First-principles data

Q: What does mBJ give for AlN (cell parameters taken from GaN)?
A: The calculated electronic band gap is 4.7 eV.
Measurements on unstrained AlN (wurtzite, P63mc) find a band gap of 6.2 eV (300 K, direct).

Task: estimate the PBE+D3(BJ) result for Ga3InSe3S [P3m1].
Answer: V/N 25 Å3/atom

Q: What does PET-OMat-S (machine-learned potential) give for Ge2SnN4 [Cc]?
A: The V/N is 13 Å3/atom.

Q: What does DFT-PBE give for vacancy-ordered double perovskite HfCs2I6 (remark: doubtful)?
A: The harmonic average of the effective mass of holes over crystal directions is 0.936 m_e.

Task: estimate the DFT-PBE result for Ge4Si5C5 [Cm] (-2.4% [100] uniaxial strain).
Answer: V/N 14 Å3/atom

Q: What does DFT-PBEsol give for L10 PtCo [P4/mmm] (antiferromagnetic order between adjacent (100) planes)?
A: The electronic DOS in a window of about ±0.4 eV centered on the Fermi energy is 1.596 states/eV per atom and the largest single-site spin moment (m_max) is 1.785 Bohr magnetons.
Measurements on PtCo (P4/mmm) find an ordered moment of 1.7 μB (for Co, on a powder).

Q: What does PET-MAD-S 1.6 (machine-learned potential) give for NiCu2O3 [P4_2/mmc] (+1.2% [110] uniaxial strain)?
A: The V/N is 10 Å3/atom.

Task: estimate the SevenNet-l3i5 (machine-learned potential) result for L21 Pd2MnSb.
Answer: V/N 17 Å3/atom
As measured, Pd2MnSb (Fm-3m) has a volume of 16.57 Å³/atom (diffraction).

Q: What does DFT-PBEsol give for Cr3KO8 [C2/m] (+2% [001] uniaxial strain, lateral dimensions fixed)?
A: The largest single-site spin moment (m_max) is 2.402 Bohr magnetons, the E_strained − E_unstrained is 0.425 meV/atom and the axial stress under uniaxial loading (tensile positive) is 0.756 GPa.

Q: What does DFT-r2SCAN give for In8IrLa2 [P4/mmm] (ε_biax = +3.6% in the (001) plane)?
A: The electronic DOS in a window of about ±0.4 eV centered on the Fermi energy is 0.423 states/eV per atom, the E_strained − E_unstrained is 24.26 meV/atom and the average of the two in-plane principal stresses (tension taken as positive) is 3.869 GPa.

Q: What does DFT-PBEsol give for a sheet of TaSe2 (+2% uniaxial strain in its plane, at right angles to a shortest lattice vector, other dimensions held) (remark: without LO-TO splitting)?
A: The maximum zone-center phonon frequency (no LO-TO splitting) is 254 1/cm.

Q: What does DFT-PBEsol give for monoclinic HfO2?
A: The electron effective mass m* is 1.28 m_e.

Q: What does DFT-r2SCAN give for PtIrSi2 [Pmn2_1]?
A: The V/N is 15 Å3/atom.

Q: What does DFT-r2SCAN give for chalcopyrite BeSiN2 (+2.4% [001] uniaxial strain, lateral dimensions fixed)?
A: The E_strained − E_unstrained is 6.219 meV/atom and the axial stress under uniaxial loading (tensile positive) is 10.07 GPa.

Task: estimate the DFT-PBE result for Zr3AlN [Cmcm].
Answer: electronic DOS in a window of about ±0.2 eV centered on the Fermi energy 0.601 states/eV per atom

Q: What does MACE-MPA-0 (machine-learned potential) give for Al2ScLaO6 [I-42m] (remark: without LO-TO splitting)?
A: The maximum zone-center phonon frequency (no LO-TO splitting) is 748 1/cm.